Computed values

Compound; Symmetry; Case; observed; Theory; Remark; Result
BaCaMg4Bi4; Cmme; cell parameters taken from BaCaMg4Sb4; -; r2SCAN; -; computed Eg 0.30 eV
Tl2HCl; P4/mmm; -; -; rVV10; -; CBM effective mass 0.37 m0
AgNaVF6; F-43m; -; -; LDA+U; -; atomic volume 15.5 Å3/atom
CsKCu2C4; P4/mmm; -; -; HSE06; -; "computed minimum direct energy gap 2.957 eV; median photon energy of the optical transitions 6.159 eV"
CaPt4In2Sn; R-3m; -; -; HSEsol+SOC; -; atomic volume 18.0 Å3/atom
Ca2RhZnO6; C2/m; at 5 GPa; -; PBEsol+DMFT; -; "largest paramagnetic-state d-shell local moment at long times 1.611 Bohr magnetons; maximum equal-time d-shell moment 2.115 Bohr magnetons"
Li3TaO4; Pmn21; under 2.5 GPa; Li3TaO4 (alloy, Fm-3m) at ambient pressure: smallest direct gap = 4.95 eV (diffuse reflectance); PBEsol; -; computed minimum direct energy gap 4.039 eV
HgAl4Sb4Te; R3m; -; -; PET-OMAD-S (machine-learned potential); -; "Hill shear modulus 24.47 GPa; Young's modulus E in the Hill approximation 63.03 GPa; C11 86.52 GPa; C12 32.08 GPa; C13 28.50 GPa; C33 95.22 GPa"
spinel CoFe2O4; Fd-3m; under 1.5 GPa; -; PBEsol; doubtful; atomic volume 9.1 Å3/atom
massicot (PbO); -; under 2 GPa; -; rev-vdW-DF2; -; CBM effective mass 0.28 m0
Pb2SBr2; R-3m; -; -; rev-vdW-DF2; -; atomic volume 31.5 Å3/atom
CaBi2TiO6; R3; -; -; PBEsol; -; CBM effective mass 1.44 m0
Al2In2NPAs2; C2; -; -; r2SCAN; -; "density of states N(E) averaged over approximately EF ± 0.4 eV 0.054 states/eV per atom; configurational energy (Pmm2 ordering taken as zero) -42.86 meV per atom"
Mg4TeSeS10; P-1; -; -; HSE06; -; computed Eg 0.00 eV
TiWCo5IrAl4; Pmmm; -; -; MACE-MPA-0 (machine-learned potential); -; atomic volume 12.7 Å3/atom
MgSiO3 post-perovskite; -; biaxially strained by -1% in the (001) plane; unstrained MgSiO3 (clinoenstatite): refractive index = 1.66 (at 589 nm, single value); SCAN+rVV10; -; "reflectivity at 589 nm 7.602 %; real part of the complex refractive index at 589 nm 1.761; 589 nm extinction coefficient 0.000; real part of the complex refractive index at 193 nm 1.968; 193 nm extinction coefficient 0.042"